[HSE] δ-tungstia: theoretical smallest direct band-gap energy Eg,dir = 2.99 eV, bandgap calculated with spin–orbit coupling (SOC) = 2.96 eV, theoretical SOC-corrected minimum direct gap = 2.96 eV [experiment: band gap = 2.6 eV (δ (triclinic), before transition to ε phase near -40 C)]
[r²SCAN+rVV10] C6H8N2O2 (space group P21/c): theoretical smallest direct band-gap energy Eg,dir = 2.46 eV
[HSE] orthorhombic C6H4Cl2N2Ni (space group Pnma): theoretical smallest direct band-gap energy Eg,dir = 3.92 eV
[GW (G0W0@r²SCAN)] pyrochlore yttrium zirconate: theoretical smallest direct band-gap energy Eg,dir = 4.98 eV, quasi-particle pole strength at the valence band top = 0.77, quasiparticle renormalization factor Z at the CBM = 0.82, bandgap calculated with spin–orbit coupling (SOC) = 4.94 eV, theoretical SOC-corrected minimum direct gap = 4.96 eV
[HSE] orthorhombic Ba5Sb4 (space group Cmce): theoretical smallest direct band-gap energy Eg,dir = 1.11 eV, bandgap calculated with spin–orbit coupling (SOC) = 0.70 eV, theoretical SOC-corrected minimum direct gap = 1.04 eV
[HSE] tetragonal RuInSbO6 (space group P42nm): theoretical smallest direct band-gap energy Eg,dir = 2.41 eV
[HSE] triclinic Ta3YO9 (space group P1): theoretical smallest direct band-gap energy Eg,dir = 4.54 eV, bandgap calculated with spin–orbit coupling (SOC) = 4.47 eV, theoretical SOC-corrected minimum direct gap = 4.47 eV
[r²SCAN+rVV10] triclinic C30H40S2 (space group P-1): theoretical smallest direct band-gap energy Eg,dir = 3.04 eV
[HSE] tetragonal HfTiO4 (hafnium titanate) (space group I41/a): theoretical smallest direct band-gap energy Eg,dir = 5.11 eV, bandgap calculated with spin–orbit coupling (SOC) = 4.97 eV, theoretical SOC-corrected minimum direct gap = 5.11 eV [experiment: HfTiO4 (orthorhombic, Pbcn): optical gap = 3.42 eV (film, as deposited, indirect allowed transition, XPS Hf:Ti 0.48:0.52, optical absorption)]
[HSE] Na6SnO5 (space group I4mm): theoretical smallest direct band-gap energy Eg,dir = 3.44 eV, bandgap calculated with spin–orbit coupling (SOC) = 3.44 eV, theoretical SOC-corrected minimum direct gap = 3.44 eV
[HSE] triclinic C8H7CoN3OS2 (space group P-1): theoretical smallest direct band-gap energy Eg,dir = 3.51 eV
[HSE] triclinic C18H17ClO2S (space group P-1): theoretical smallest direct band-gap energy Eg,dir = 4.08 eV, bandgap calculated with spin–orbit coupling (SOC) = 4.06 eV
[HSE] BaMnGe2S6 (space group C2/c): theoretical smallest direct band-gap energy Eg,dir = 2.59 eV
[HSE] tetradymite-type Bi2TeSe2: theoretical smallest direct band-gap energy Eg,dir = 1.20 eV, bandgap calculated with spin–orbit coupling (SOC) = 0.18 eV, theoretical SOC-corrected minimum direct gap = 0.18 eV [experiment: Bi2TeSe2 (alloy, R-3m): band gap = 0.25 eV (ARPES at 10-80 K)]
[HSE] SrIn2TiF8 (space group P2/m): theoretical smallest direct band-gap energy Eg,dir = 2.11 eV, bandgap calculated with spin–orbit coupling (SOC) = 1.97 eV
[HSE] hexagonal GaSrSbO (space group P63mc): theoretical smallest direct band-gap energy Eg,dir = 2.03 eV, bandgap calculated with spin–orbit coupling (SOC) = 1.45 eV, theoretical SOC-corrected minimum direct gap = 1.80 eV